Simulation summary

| compound | space group | case | measured | functional | remark | calculated smallest direct gap [eV] |
|---|---|---|---|---|---|---|
| BaCdH2O2At2 | Cm | - | - | PBEsol | - | 2.035 |
| ordered Hg0.25Zn0.75Se0.25Te0.75 | R3m | at 3 GPa | - | HSE06 | - | 0.794 |
| Mg2AgInSe4 | I-42m | at 1 GPa | - | TASK | - | 2.611 |
| K2ZnSe2 | Ibam | - | band gap 3.4 eV (powder, diffuse reflectance) | PBEsol | - | 2.194 |
| In4BAs2PSb2 | Cm | -0.8% biaxial strain in the (001) plane | - | LDA | doubtful: the gap is so narrow that the bands may be crossed or inverted | 0.148 |
| BVO4 | I-4 | - | - | HSEsol | - | 4.683 |
| Rb2SnTeO6 | R3 | - | - | r2SCAN | - | 3.324 |
| Li2TlRhO4 | P2/m | - | - | optB88-vdW | - | 0.878 |